When 3C-elemental silver is calculated with r2SCAN meta-GGA, the volume is 17.3 Å³/atom. Experimentally, it has a volume of 16.87 Å³/atom (diffraction).
When CeGa₂Pd₂ (P4/nmm, tetragonal) (-1.5% (110) biaxial strain) is calculated with DFT (PBEsol), the volume is 18.4 Å³/atom.
We ran r2SCAN meta-GGA on AlInN₄Y₂ (P4̄m2, tetragonal) (+1% [100] uniaxial strain) and found that its volume is 14.9 Å³/atom.
We ran DFT (PBE) on Hf₃N₄Ti (Pmm2, orthorhombic) (-1.5% [001] uniaxial strain) and found that its volume is 11.1 Å³/atom.
We ran PET-MAD-S 1.6 (machine-learned potential) on CsCl-type ruthenium aluminide (-1.2% [110] uniaxial strain) and found that its volume is 13.2 Å³/atom. As measured, unstrained RuAl (Pm-3m) has a volume of 13.39 Å³/atom (diffraction).
We ran DFT (PBE) on bcc tantalum metal and found that its volume is 18.2 Å³/atom. In experiments on it, the volume is 18.01 Å³/atom (diffraction).
We ran PET-MAD-S 1.6 (machine-learned potential) on Ta2W3VC6 (Cm) (-3% biaxial strain in the (010) plane) and found that its volume is 10.1 Å³/atom.
When cubic SrTiO3 (Pm-3m) (+2% uniaxial strain along [001]) is calculated with PET-OMAD-S (machine-learned potential), the volume is 11.9 Å³/atom. When unstrained SrTiO3 (Pm-3m) is measured, the volume is 11.91 Å³/atom (diffraction).
When W8SiCN6 (Fmm2) is calculated with PET-MAD-S 1.6 (machine-learned potential), the volume is 10.9 Å³/atom.
We ran r2SCAN meta-GGA on zinc-blende FeN (F-43m) and found that its volume is 9.3 Å³/atom. When it is measured, the volume is 9.99 Å³/atom (diffraction).
We ran rev-vdW-DF2 on Ba₂SSe (P4/mmm, tetragonal) and found that its volume is 34.4 Å³/atom.
When AlGaO₃ (R3c, rhombohedral) is calculated with DFT (PBE), the volume is 9.4 Å³/atom.
We ran MACE-MPA-0 (machine-learned potential) on LaO₆Sc₂Y (R32, rhombohedral) (8 GPa) and found that its volume is 12.5 Å³/atom.
We ran r2SCAN meta-GGA on CSi₁₁ (Pm, monoclinic) (-1% (001) biaxial strain) and found that its volume is 18.0 Å³/atom.
We ran DFT (PBE) on CuPd₅Sn₆ (P3̄m1, trigonal) and found that its volume is 20.5 Å³/atom.
When Cd2YCP (P4mm) is calculated with r2SCAN meta-GGA, the volume is 20.2 Å³/atom.
When Au₉InSn₂ (P2, monoclinic) (+1.2% (001) biaxial strain) is calculated with DFT (PBEsol), the volume is 18.4 Å³/atom.
We ran DFT (PBEsol) on Al₃CuPtTi (Amm2, orthorhombic) (3 GPa) and found that its volume is 14.1 Å³/atom.
We ran SevenNet-l3i5 (machine-learned potential) on TiMo2NiGe8 (Pm) (-3% biaxial strain in the (010) plane) and found that its volume is 16.2 Å³/atom.
We ran DFT-LDA on MgZnO2 (P3m1) (+1.5% biaxial strain in the (0001) plane) and found that its volume is 11.5 Å³/atom.
We ran DFT (PBEsol) on GeO₈Si₂Sn (P3, trigonal) (8 GPa) and found that its volume is 15.5 Å³/atom.
We ran r2SCAN meta-GGA on copper thiophosphate (Cu₃PS₄) (Pm, monoclinic) (-0.8% (001) biaxial strain) and found that its volume is 17.3 Å³/atom. When unstrained Cu3PS4 (Pmn21) is measured, the volume is 17.52 Å³/atom (diffraction).
When H4NF (P63mc) is calculated with DFT (PBE), the volume is 10.3 Å³/atom. Measurements on it find a volume of 10.17 Å³/atom (diffraction).
When EuO₆SrTi₂ (Fm3̄m, cubic) (6 GPa) is calculated with DFT (PBEsol), the volume is 11.4 Å³/atom.